Task: estimate the GGA-PBE result for CaCO3 (space group Ama2) (at 10 GPa).
Answer: length of lattice vector a 8.581 Å, unit-cell parameter b 5.849 Å, lattice parameter c 4.370 Å, crystal density 3.031 g/cc, ⟨d<sub>NN</sub>⟩ 1.493 Å and shortest O–X distance (X in the first shell) 1.287 Å
In experiments on CaCO3 (Ama2), a = 8.472, b = 7.157, c = 4.127 Å (293 K, diffraction, on the paper's own axes). In experiments on CaCO3 (calcite, R-3c) at ambient pressure, the density is 2.71 g/cm³ (298 K).

Q: What does PBE+U give for Mn2Zn2Nb2O9 (space group P-3c1)?
A: The length of lattice vector a is 5.320 Å and the lattice parameter c is 14.62 Å.

Q: What does GGA-PBE give for Pb<sub>2</sub>ZrSnO<sub>6</sub> (space group Pmm2, No. 25) (+0.5% biaxial strain parallel to (001))?
A: The length of lattice vector a is 4.169 Å, the unit-cell parameter b is 8.289 Å, the lattice parameter c is 4.219 Å, the crystal density is 8.204 g/cc, the ⟨d<sub>NN</sub>⟩ is 2.145 Å and the shortest Zr–X distance (X in the first shell) is 1.978 Å.

Q: What does PBE+U give for Mn2Ni2Ta2O9 (space group P-3c1)?
A: The length of lattice vector a is 5.290 Å and the lattice parameter c is 14.17 Å.

Q: What does r²SCAN give for Y4O3S3 (space group P2/m)?
A: The length of lattice vector a is 6.583 Å, the unit-cell parameter b is 3.634 Å, the lattice parameter c is 7.943 Å, the crystal density is 4.435 g/cc, the ⟨d<sub>NN</sub>⟩ is 2.411 Å and the lattice angle β of the conventional cell is 100.0 deg.

Task: estimate the GGA-PBE result for CaMg<sub>2</sub>Sb<sub>2</sub> (space group P-3m1, No. 164).
Answer: length of lattice vector a 4.689 Å, lattice parameter c 7.583 Å, crystal density 3.821 g/cc, ⟨d<sub>NN</sub>⟩ 2.951 Å, shortest Ca–X distance (X in the first shell) 3.279 Å and first-shell Ca bond distance (max.) 3.279 Å
Measurements on CaMg2Sb2 (P-3m1) find a = 4.66, c = 7.58 Å (Al2CaSi2 type, X-ray diffraction) and a density of 3.95 g/cm³ (Al2CaSi2 type, direct density measurement).

Q: What does r²SCAN give for HfTi2IrSi4 (space group Pm) (-1.2% biaxial strain in the (001) plane)?
A: The length of lattice vector a is 4.926 Å, the unit-cell parameter b is 3.732 Å, the lattice parameter c is 6.463 Å, the crystal density is 8.092 g/cc, the ⟨d<sub>NN</sub>⟩ is 2.478 Å and the shortest Hf–X distance (X in the first shell) is 2.623 Å.

Q: What does GGA-PBE give for a sheet of ScSb<sub>3</sub>Se<sub>2</sub>Te<sub>4</sub>?
A: The length of lattice vector a is 4.162 Å, the unit-cell parameter b is 7.353 Å, the ⟨d<sub>NN</sub>⟩ is 2.843 Å, the distance between the outermost atomic planes is 7.089 Å, the shortest Te–X distance (X in the first shell) is 2.857 Å and the first-shell Te bond distance (max.) is 3.138 Å.

Q: What does r²SCAN give for rutile-type RuO<sub>2</sub>?
A: The length of lattice vector a is 4.483 Å, the lattice parameter c is 3.113 Å, the crystal density is 7.064 g/cc, the ⟨d<sub>NN</sub>⟩ is 1.936 Å, the shortest O–X distance (X in the first shell) is 1.936 Å and the first-shell O bond distance (max.) is 1.986 Å.
Measurements on it find a = 4.49, c = 3.106 Å and a density of 6.97 g/cm³ (tetragonal, relative density).

Q: What does GGA-PBE give for ordered Cd<sub>0.2</sub>Zn<sub>0.8</sub>Se (space group I-4m2, No. 119) (uniaxial strain ε = +1.6% along [110])?
A: The length of lattice vector a is 4.133 Å, the lattice parameter c is 29.12 Å, the crystal density is 5.136 g/cc, the ⟨d<sub>NN</sub>⟩ is 2.512 Å, the shortest Cd–X distance (X in the first shell) is 2.661 Å and the first-shell Cd bond distance (max.) is 2.661 Å.

Task: estimate the rev-vdW-DF2 result for TaPtSe<sub>4</sub> (space group P2/m, No. 10).
Answer: length of lattice vector a 5.904 Å, unit-cell parameter b 3.650 Å, lattice parameter c 6.286 Å, crystal density 8.482 g/cc, ⟨d<sub>NN</sub>⟩ 2.567 Å and lattice angle β of the conventional cell 90.38 deg

Q: What does GGA-PBEsol give for NiPd3Ge4 (space group Pm) (-1.2% biaxial strain in the (001) plane)?
A: The length of lattice vector a is 5.552 Å, the unit-cell parameter b is 3.501 Å, the lattice parameter c is 6.185 Å, the crystal density is 9.232 g/cc, the ⟨d<sub>NN</sub>⟩ is 2.431 Å and the shortest Pd–X distance (X in the first shell) is 2.413 Å.

Q: What does PBE+U give for Bi2Cr3SbO9 (space group C2/m)?
A: The length of lattice vector a is 17.80 Å, the unit-cell parameter b is 7.890 Å, the lattice parameter c is 5.531 Å and the lattice angle β of the conventional cell is 107.9 deg.

Task: estimate the GGA-PBEsol result for TaNbO<sub>5</sub> (space group I4mm, No. 107) (under 2 GPa).
Answer: length of lattice vector a 5.228 Å, lattice parameter c 9.508 Å, crystal density 4.522 g/cc, ⟨d<sub>NN</sub>⟩ 1.895 Å, shortest O–X distance (X in the first shell) 1.872 Å and first-shell O bond distance (max.) 1.920 Å

Q: What does GGA-PBE give for ordered Zr<sub>0.25</sub>Ti<sub>0.75</sub>N (space group R-3m, No. 166) (+3% biaxial strain parallel to (0001))?
A: The length of lattice vector a is 3.161 Å, the lattice parameter c is 29.42 Å, the crystal density is 5.692 g/cc, the ⟨d<sub>NN</sub>⟩ is 2.187 Å, the shortest Ti–X distance (X in the first shell) is 2.173 Å and the first-shell Ti bond distance (max.) is 2.181 Å.

Q: What does PBE+U give for PbCrBO<sub>4</sub> (space group Pnma, No. 62)?
A: The length of lattice vector a is 7.274 Å, the unit-cell parameter b is 6.089 Å and the lattice parameter c is 8.134 Å.
Experimentally, PbCrBO4 (Pnma) has a = 6.95, b = 5.941, c = 8.139 Å (diffraction, on the paper's own axes).